Computed values

ScZn2LiO4 (space group Ama2) was studied in rigid-ion Morse (force field) (remark: doubtful: it relaxed to a cell whose proportions differ from the given one's by over 8%), where its transverse speed of sound in a polycrystal equals 2.534 km/s and its elastic Debye temperature equals 370.6 K.
Within HSE06, ordered LiIn0.5Al0.5Se0.75S1.25 (space group P1) is found to have a computed smallest direct gap of 3.649 eV.
Within r2SCAN, Sn2Mn3 (space group Pnma) (-2.25% equibiaxial strain in (001), other strain components zero) is found to have a density of states within about 0.4 eV of the Fermi level of 0.674 states/eV per atom, a spin polarisation near the Fermi level of -26.93 % and a largest spin moment on one atom of 3.061 μB. Measurements on unstrained Sn2Mn3 (Pnma) find an ordered moment of 3 μB (powder, for Mn, neutron diffraction at low temperature).
sodium rhenate(VII) (NaReO4) (space group I41/amd) was studied in mBJ (remark: doubtful), where its mean electron mass equals 5.55 electron masses.
PdTa3 (space group Pm-3n) was studied in HSE06 (remark: without LO-TO splitting), where its top optical phonon equals 268 cm⁻¹.
ordered Pb2Cu2Te0.5S0.5Se2 (space group P-1) ((100) plane strained biaxially by -2.4%) was studied in vdW-DF3-opt2, where its energy relative to the unstrained cell equals 4.149 meV/atom and its mean in-plane stress, positive in tension equals -1.121 GPa.
ordered Hg0.4Zn0.6Te (space group R3m) was studied in HSE06, where its energy of formation equals -0.46 eV per atom.
Ga3Tl3Se4Te2 (space group Cm) was studied in r2SCAN+D3(BJ), where its volume equals 29.8 Å³ per atom.